{"compound": "NiRu", "space_group": "P4/mmm", "system": "fixed NiFe cell", "method": "DFT-PBE", "calculated band gap [eV]": 0.00}
{"compound": "PbZnTe2", "space_group": "P3m1", "method": "PBE+D3", "remark": "without LO-TO splitting", "highest zone-center phonon [cm⁻¹]": 167}
{"compound": "KYAg8", "space_group": "C2/m", "method": "PET-OMAD-S (machine-learned potential)", "bulk modulus [GPa]": 58}
{"compound": "MgZn2O3", "space_group": "Cc", "method": "HSE06@PBE", "calculated band gap [eV]": 3.30, "experimental value": "MgZn2O3 (alloy, P63mc): band gap = 3.99 eV (film, optical transmission)"}
{"compound": "PbCaNb2O6", "space_group": "P4/mmm", "method": "DFT-r2SCAN", "calculated band gap [eV]": 0.00}
{"compound": "MgFeO2", "space_group": "R-3m", "system": "+1% uniaxial strain along [1-100]", "method": "optB86b-vdW", "magnetic moment [μB per atom]": 1.00}
{"compound": "TiTaC2", "space_group": "R-3m", "method": "DFT-PBE", "density of states within about 0.2 eV of the Fermi level [states/eV per atom]": 0.295, "mean Fermi velocity [10⁵ m/s]": 6.839}
{"compound": "WMo3Se5Te3", "space_group": "P3m1", "system": "P = 2 GPa", "method": "rev-vdW-DF2", "change in volume [%]": -4.013}
{"compound": "BaAl2ZrO6", "space_group": "P4/mmm", "method": "GW (G0W0@PBE)", "calculated band gap [eV]": 3.01}
{"compound": "GeSiO4", "space_group": "P21", "system": "+1.5% uniaxial strain along [100]", "method": "HSEsol", "calculated band gap [eV]": 6.41}
{"compound": "CdTe", "system": "-2.4% [110] uniaxial strain", "method": "revPBE", "hole mass (harmonic mean over directions) [m_e]": 0.166, "experimental value": "unstrained CdTe (zincblende, F-43m): hole mass = 0.63 m_e (300 K)"}
{"compound": "tetragonal InTe", "space_group": "I4/mcm", "system": "+4.5% [001]/[100] shear strain", "method": "DFT-r2SCAN", "calculated band gap [eV]": 0.20, "experimental value": "unstrained InTe (tetragonal TlSe-type, I4/mcm): band gap = 0.4 eV (77 K, scanning tunnelling spectroscopy)"}
{"compound": "Hf3VC4", "space_group": "Pm-3m", "method": "SevenNet-0 (machine-learned potential)", "bulk modulus [GPa]": 261}
{"compound": "ZrWMo2S8", "space_group": "Pmm2", "system": "-1% uniaxial strain along [100]", "method": "GFN1-xTB (tight binding)", "remark": "doubtful: it relaxed to a cell whose proportions differ from the given one's by over 8%", "volume [Å³ per atom]": 18.3}
{"compound": "Ga3B3N5As", "space_group": "Cm", "system": "+1.6% [100] uniaxial strain", "method": "DFT-PBEsol", "lattice constant a [Å]": 13.28, "lattice constant b [Å]": 2.973, "lattice constant c [Å]": 7.033, "density [g/cm³]": 4.771, "mean distance to the nearest neighbour [Å]": 1.644, "shortest distance from N to its first shell of neighbours [Å]": 1.380}
{"compound": "Zn2Sb", "space_group": "P4/nmm", "method": "LDA (VWN)", "calculated band gap [eV]": 0.00}